Computed values

DFT (PBEsol) run on orthorhombic ordered Cd₀.₂₅Zn₀.₇₅S₀.₅Te₀.₅ (Amm2), Ima2-type ordering finished: ΔE vs. Cmm2 order = 3.118 meV/atom
DFT (LDA) run on perovskite CsCaF₃, (001) biaxial strain, ε = +1% finished: theoretical band gap E_g = 6.87 eV
r²SCAN+D3(BJ) run on hexagonal AlB₇P₈ (P6̄m2) finished: average volume per atom = 17.0 Å3/atom
DFT (PBE) run on rock-salt LaTe finished: average volume per atom = 34.1 Å3/atom; vs lab value: volume 33.32 Å³/atom (diffraction)
DFT (PBEsol) run on monoclinic ordered Sc₀.₂₅In₀.₂₅Al₀.₅N (Pm) finished: mean In-site bond distance (CN = 4) = 2.112 Å
DFT (r2SCAN) run on rock-salt ZnTe (Fm3̄m) finished: density of states N(E) averaged over approximately E_F ± 0.2 eV = 0.430 states/eV per atom, average Fermi velocity = 6.251 10⁵ m/s
MACE-MPA-0 (machine-learned potential) run on trigonal ordered CuIn₀.₅Ga₀.₅O₂ (P3̄m1) finished: E_f = -1.33 eV atom⁻¹
DFT (PBEsol) run on trigonal Pr₂O₃ (P3̄m1) finished: density of states N(E) averaged over approximately E_F ± 0.2 eV = 2.253 states/eV per atom, spin polarisation near the Fermi level = 100 %, maximum local spin moment = 1.857 μB
PBE0+D3(BJ)+SOC run on wurtzite InN (P63mc) finished: theoretical minimum direct band gap = 1.349 eV; vs lab value: band gap 0.69 eV (wurtzite, 0 K)
DFT (PBE) run on cubic SrHfO₃ (remark: doubtful) finished: orientationally averaged effective hole mass (harmonic average) = 1.285 m0
r²SCAN+D3(BJ)-ATM run on NaCl-type MgTe, P3221 before optimization finished: Voigt–Reuss–Hill shear modulus = 35.69 GPa, isotropic Young's modulus in the Voigt–Reuss–Hill (VRH) scheme = 87.13 GPa, energy difference ΔE vs. the rock salt (B1) structure = 1.40 meV/atom
DFT (r2SCAN) run on tetragonal BaTiO3 (P4mm), -1% uniaxial strain along [100] finished: c = 4.107 Å, crystallographic density D_x = 5.995 g/cm³, average nearest-neighbour interatomic distance = 2.090 Å, shortest Ti–neighbor distance in the first coordination shell = 1.841 Å, distance from titanium to the furthest atom in its first coordination sphere = 2.001 Å, average lateral strain = 0.383 %; vs lab value: unstrained BaTiO3 (P4mm): density 6.02 g/cm³ (300 K); unstrained BaTiO3 (tetragonal perovskite, P4mm): a = 3.99, c = 4.04 Å
DFT (PBE) run on orthorhombic Mg₃Se₂S (Imm2) finished: Voigt–Reuss–Hill shear modulus = 17.40 GPa, isotropic Young's modulus in the Voigt–Reuss–Hill (VRH) scheme = 46.64 GPa, polycrystalline Poisson's ratio ν (Hill average) = 0.340, aggregate compressional wave velocity V_P = 5.021 km/s, v_t (polycrystal) = 2.472 km/s
DFT (PBEsol) run on rutile TiO₂, (001) biaxial strain, ε = -2% finished: theoretical band gap E_g = 1.83 eV; vs lab value: unstrained TiO2 (rutile, P42/mnm): band gap 3.05 eV
hybrid DFT (HSE06) run on alpha-quartz SiO2 (P3221), +3% uniaxial strain along [1-100], other dimensions held finished: theoretical minimum direct band gap = 7.789 eV; vs lab value: unstrained SiO2 (P42/mnm): optical gap 8.75 eV (single crystal, 290 K, optical absorption threshold)
DFT (PBEsol) run on Hf4Pt3NiGe4 (R3m), on the lattice of Ti4Pt3NiGe4 finished: orientationally averaged effective hole mass (harmonic average) = 0.715 m0
PET-MAD-S 1.6 (machine-learned potential) run on orthorhombic PbSn (F222) finished: average volume per atom = 30.1 Å3/atom
TPSS run on monoclinic LiScN₂I₂ (P2₁/c) (remark: doubtful: it includes the strain energy of another functional's geometry) finished: E_f = -0.77 eV atom⁻¹
DFT (PBEsol) run on ZrTiN2 (P4/mmm) finished: crystallographic density D_x = 6.479 g/cm³, average nearest-neighbour interatomic distance = 2.198 Å, unit cell dimension a = 3.121 Å, c = 4.396 Å, minimum pair distance r_min around Ti sites = 2.198 Å
PBE+D3(BJ) run on monoclinic ordered In₀.₆₂₅Ga₀.₃₇₅Te₀.₃₇₅Se₀.₆₂₅ (Cm), -2% uniaxial strain parallel to [010] finished: distance from tellurium to the furthest atom in its first coordination sphere = 2.816 Å, average lateral strain = 0.496 %
PET-OMat-S (machine-learned potential) run on hexagonal Hg₂Ga (P6̄2m) finished: incompressibility = 27 GPa
revPBE run on hexagonal TiNbAlC (P6₃mc) (remark: doubtful: it includes the strain energy of another functional's geometry) finished: ΔE vs. P3̄m1 order = -21.47 meV/atom
DFT (PBEsol) run on hexagonal CrN (P6₃/mmc), cell parameters taken from WN finished: density of states N(E) averaged over approximately E_F ± 0.2 eV = 0.968 states/eV per atom, average Fermi velocity = 2.843 10⁵ m/s, spin polarisation near the Fermi level = 15.87 %, maximum local spin moment = 0.519 μB; vs lab value: unstrained CrN (phase not stated): ordered moment 2.4 μB (for Cr, 77 K)
CHGNet 0.3.0+D3(BJ) (machine-learned potential) run on Ba2ZrTiO6 (P4/mmm), at 16 GPa finished: average volume per atom = 12.9 Å3/atom
DFT (PBE) run on MgY2Se4 (P-6m2) (remark: without LO-TO splitting) finished: highest optical phonon frequency at Γ = 292 cm^-1
DFT (PBE) run on tetragonal AgMn₂InTe₄ (I4̄2m) finished: crystallographic density D_x = 5.394 g/cm³, average nearest-neighbour interatomic distance = 2.735 Å, unit cell dimension a = 6.403 Å, c = 12.66 Å, mean Ag-site bond distance (CN = 4) = 2.801 Å
rigid-ion Morse (force field) run on SnSi3O8 (Immm) finished: lowest ω_opt(Γ) (< 0 if imaginary) = -207.2 cm^-1
PET-MAD-S 1.6+D3(BJ) (machine-learned potential) run on rhombohedral PbSrF₂I₂ (R3̄m) (remark: without LO-TO splitting) finished: highest optical phonon frequency at Γ = 241 cm^-1
DFT (PBEsol) run on Mn3Ni3Sn2 (Amm2), +2.4% biaxial strain in the (001) plane finished: distance from nickel to the furthest atom in its first coordination sphere = 2.842 Å, lattice strain Δd/d_0 of the (001) planes = -2.248 %
PBE+D3(BJ) run on hexagonal MgSiN₂ (P6̄m2) finished: DOS at the Fermi level = 0.700 states/eV per atom, average Fermi velocity = 1.724 10⁵ m/s
PBE+D3(BJ)+SOC run on rhombohedral AgIn₂ (R3m) finished: density of states N(E) averaged over approximately E_F ± 0.2 eV = 0.397 states/eV per atom
DFT (r2SCAN) run on rhombohedral InTe (R3m) finished: theoretical band gap E_g = 0.53 eV; vs lab value: InTe (tetragonal TlSe-type, I4/mcm): band gap 0.4 eV (77 K, scanning tunnelling spectroscopy)